First-principles data

formula & symmetry & system & functional & remark & result & measured \\
\hline
HfNbRuZn & I4/mmm & +1.12% shear strain between [001] and [110] & WC & - & calculated electronic band gap 0.00 eV & - \\
tetragonal Au1 Cs1 S2 & P4/mbm, No. 127 & - & PET-MAD-S 1.6+D3(BJ) (machine-learned potential) & - & lowest optical-branch frequency at the BZ center (negative for an imaginary mode) 24.22 cm⁻¹; κ$_{l}$,avg (300 K) 4.592 W/mK; 300 K lattice thermal conductivity (LTC) transverse to the c axis 1.381 W/mK; c-axis lattice thermal conductivity at 300 K 11.01 W/mK; κ$_{l}$,avg (300 K, no isotope scattering) 4.605 W/mK & - \\
tetragonal Mg1 Sc1 Y2 & P4mm, No. 99 & - & PET-OMat-S (machine-learned potential) & - & lowest optical-branch frequency at the BZ center (negative for an imaginary mode) 96.68 cm⁻¹ & - \\
cubic B3 In1 N4 & P-43m, No. 215 & pressure: 3 GPa & r2SCAN meta-GGA & - & lattice parameter along the a axis 3.998 Å; density 5.283 g/cm^3; average nearest-neighbor distance 1.705 Å; min. N–1NN distance 1.668 Å; longest N–X distance (X = first-shell neighbor) 1.668 Å; relative volume change -1.045 % & - \\
Rb4K4SeS3 & Pm & - & HSE06 hybrid DFT & - & mean bond length at the S site for 9-fold coordination 3.392 Å; mean bond length at the Se site for 9-fold coordination 3.448 Å & - \\
monoclinic Br1 I3 In4 O4 & Cm, No. 8 & - & SevenNet-0+D3(BJ) (machine-learned potential) & - & atomic volume 23.1 Å^3/atom & - \\
tetragonal Fe1 Pd3 & I4/mmm, No. 139 & - & DFT-LDA & doubtful: it includes the strain energy of another functional's geometry & ΔE$_{f}$ 0.00 eV per atom & Fe1 Pd3 (Pm-3m): formation enthalpy -63.99 kJ/mol (high-temperature direct synthesis calorimetry) \\
monoclinic lead sulphide & P2$_{1}$/m, No. 11 & pressure: 1.5 GPa & DFT (PBEsol) & - & lowest optical-branch frequency at the BZ center (negative for an imaginary mode) 37.45 cm⁻¹ & - \\